{"formula": "Cs2AgTlCl4F2", "sg": "I4/mmm", "xc": "PBEsol", "volume per atom [Å3/atom]": 25.5}
{"formula": "ScGaCu2O4", "sg": "P-3m1, #164", "case": "1/1 superlattice", "xc": "r2SCAN", "volume per atom [Å3/atom]": 11.9}
{"formula": "Bi4AsPSe3S", "sg": "Cm, #8", "xc": "SOGGA11", "volume per atom [Å3/atom]": 24.4}
{"formula": "Hf2Pd", "sg": "I4/mmm", "xc": "HSE06", "volume per atom [Å3/atom]": 19.5, "experiment": "volume = 19.48 Å³/atom (diffraction)"}